PBEsol+DMFT run on Fe1 Pt2 (I4_1/amd, #141) finished: calculated VBM–CBM gap = 0.00 eV
HSE12 run on Ca1 Cd2 Cs2 S4 (C2/m, #12) finished: calculated VBM–CBM gap = 3.32 eV
HISS run on (100)-oriented Ni2 Sn1 Ti2 surface (P4_2/mnm, #136), 6.7 Å film finished: calculated VBM–CBM gap = 0.00 eV
DFT-HSE06 run on Tl4InI5, (010) film, about 10 Å thick, with Na for the outermost In finished: calculated VBM–CBM gap = 2.62 eV
DFT-HSE06 run on (100)-oriented Ca1 Ga1 Si1 Zn2 surface (I-4m2, #119), 8.0 Å film finished: calculated VBM–CBM gap = 0.00 eV
SOGGA run on A15 V3Pd finished: calculated VBM–CBM gap = 0.00 eV [measured: band gap 0 eV (A15, a metal, no gap)]
DFT-HSE06 run on Co3 Ir3 Mn3 Pb2 Si1 (Imm2, #44) finished: calculated VBM–CBM gap = 0.00 eV
rev-vdW-DF2 run on Hf3ZrS8 (Cm) finished: calculated VBM–CBM gap = 0.91 eV
HSEsol run on (001)-oriented Au1 Te4 Y5 surface (I4/m, #87), 9.1 Å film finished: calculated VBM–CBM gap = 0.00 eV
DFT-HSE06 run on Co1 Fe1 Ni3 Pt3 (C2/m, #12) finished: calculated VBM–CBM gap = 0.00 eV
DFT-HSE06 run on YScSe2 (R3m), (11-20) surface, 5.7 Å film finished: calculated VBM–CBM gap = 0.00 eV
DFT-HSE06 run on (110)-oriented La2 N2 Pt1 surface (I4/mmm, #139), 10.5 Å film finished: calculated VBM–CBM gap = 0.39 eV
DFT-HSE06 run on Ba1 O6 Sn2 Ti1 (P4mm, #99) finished: calculated VBM–CBM gap = 2.51 eV
DFT-HSE06 run on (110)-oriented Cu1 Rh4 Zr5 surface (P4/mmm, #123), 7.0 Å film finished: calculated VBM–CBM gap = 0.00 eV
DFT (LDA) run on (001)-oriented Ag1 In1 Ti1 surface (C2/m, #12), 9.6 Å film finished: calculated VBM–CBM gap = 0.00 eV
HSE12 run on Al1 C2 Cs1 O6 (P-1, #2) finished: calculated VBM–CBM gap = 6.95 eV
DFT-PBEsol run on Ge2 La1 Pt1 Rh1, slab model of the (100) surface, about 8 Å thick (on the ordered crystal's own axes), with Ru for the outermost Pt finished: calculated VBM–CBM gap = 0.00 eV
DFT-PBEsol run on (111)-oriented Fe3 Sn1 surface (Pm-3m, #221), 4.3 Å film finished: calculated VBM–CBM gap = 0.00 eV
AM05 run on Bi2 Cd1 Mg3 Sb2 Sr2 (Cm, #8) finished: calculated VBM–CBM gap = 0.61 eV
HISS run on (100)-oriented Au3 Sb2 Sn1 surface (I4/mmm, #139), 8.0 Å film finished: calculated VBM–CBM gap = 0.00 eV
DFT-r2SCAN run on InGa2Te2Se (Cm), sheet, 1 layer finished: calculated VBM–CBM gap = 1.74 eV
r²SCAN+D3(BJ) run on LuSbI6 (C2), sheet, 3 layers finished: calculated VBM–CBM gap = 2.76 eV
HISS run on Fr1 Rb2 Ta1 Te4 (I-42m, #121) finished: calculated VBM–CBM gap = 2.32 eV
DFT-HSE06 run on SiS2 (silicon(IV) sulfide), slab model of the (010) surface, about 12 Å thick, with O for the outermost S finished: calculated VBM–CBM gap = 4.21 eV
DFT-HSE06 run on (101)-oriented Cu4 Hf1 Y1 surface (P4/mmm, #123), 9.3 Å film finished: calculated VBM–CBM gap = 0.00 eV
DFT-HSE06 run on Eu1 Ge4 In2 Ir4 (I-42m, #121) (remark: doubtful) finished: calculated VBM–CBM gap = 0.45 eV [measured: band gap 0.26 eV (optical)]
DFT-HSE06 run on LaAgCuGe2 (I-4m2) finished: calculated VBM–CBM gap = 0.00 eV
DFT-r2SCAN run on Sb2 Sr1 Zn1 (I4/mmm, #139) finished: calculated VBM–CBM gap = 0.00 eV
DFT-PBEsol run on ZnTe (zinc telluride) (P6_422, #181), (11-20) slab, 11.4 Å film finished: calculated VBM–CBM gap = 0.43 eV [measured: bulk ZnTe (F-43m): band gap 2.26 eV]
HSE12 run on LaYO3 (P6/mmm), (10-11) surface, 16.2 Å film finished: calculated VBM–CBM gap = 3.85 eV
BEEF-vdW run on YLu3As2SbBi (Pm) finished: calculated VBM–CBM gap = 0.00 eV
DFT-r2SCAN run on Cd4 Gd3 La1 Pd8 (Pm-3m, #221) finished: calculated VBM–CBM gap = 0.00 eV